{"formula": "Ti2Al", "sg": "P63/mmc", "xc": "AM05", "volume [Å³ per atom]": 16.1}
{"formula": "tetragonal ScLi₂Sb", "sg": "P4/mmm", "xc": "PBEsol", "volume [Å³ per atom]": 19.5}
{"formula": "orthorhombic Sc₂Pd₂HgAu", "sg": "Amm2", "xc": "r²SCAN", "volume [Å³ per atom]": 18.0}
{"formula": "Ti2Mo2GeSi", "sg": "P4mm", "xc": "MACE-MPA-0 (machine-learned potential)", "volume [Å³ per atom]": 15.7}
{"formula": "hexagonal NbPt₂", "sg": "P6/mmm", "case": "external pressure of 12 GPa", "xc": "MS0", "volume [Å³ per atom]": 15.0, "lab value": "NbPt2 (Immm) at ambient pressure: volume = 15.60 Å³/atom (diffraction)"}
{"formula": "zinc-blende boron phosphide", "case": "biaxially strained by -2.4% in the (111) plane", "xc": "r²SCAN", "volume [Å³ per atom]": 11.1, "lab value": "unstrained BP (F-43m): volume = 11.77 Å³/atom (diffraction)"}
{"formula": "tetragonal CuAlTe₂ (copper aluminum ditelluride)", "sg": "P4̄m2", "xc": "PBEsol", "volume [Å³ per atom]": 26.8}
{"formula": "PtCu", "sg": "Pmmn", "xc": "PBEsol", "volume [Å³ per atom]": 13.4}
{"formula": "Ba2Ag2S2Se", "sg": "C2/m", "case": "-1.5% biaxial strain in the (001) plane", "xc": "HSE06", "volume [Å³ per atom]": 28.4}
{"formula": "tetragonal WRuIr₂", "sg": "I4/mmm", "xc": "PBEsol", "volume [Å³ per atom]": 14.2}
{"formula": "monoclinic Cu₂Ge₃O₈", "sg": "C2/m", "xc": "HSE06", "remark": "not the ground state", "volume [Å³ per atom]": 10.3}
{"formula": "tetragonal AuCl (gold(I) chloride)", "sg": "I4₁/amd", "case": "biaxially strained by +1.5% in the (001) plane", "xc": "r²SCAN", "volume [Å³ per atom]": 26.2}
{"formula": "orthorhombic TaW₅", "sg": "Cmmm", "xc": "LDA", "volume [Å³ per atom]": 15.7}
{"formula": "HfAuCu", "sg": "P4/nmm", "xc": "optB86b-vdW", "volume [Å³ per atom]": 16.7}
{"formula": "zinc-blende cadmium selenide", "case": "-3% axial strain in the [110] direction", "xc": "bond-order (force field)", "volume [Å³ per atom]": 27.3, "lab value": "unstrained CdSe (P63mc): volume = 28.05 Å³/atom (diffraction)"}
{"formula": "tetragonal ordered CuBr₀.₅I₀.₅", "sg": "P4₂cm", "xc": "PBEsol+D3(BJ)", "volume [Å³ per atom]": 23.4}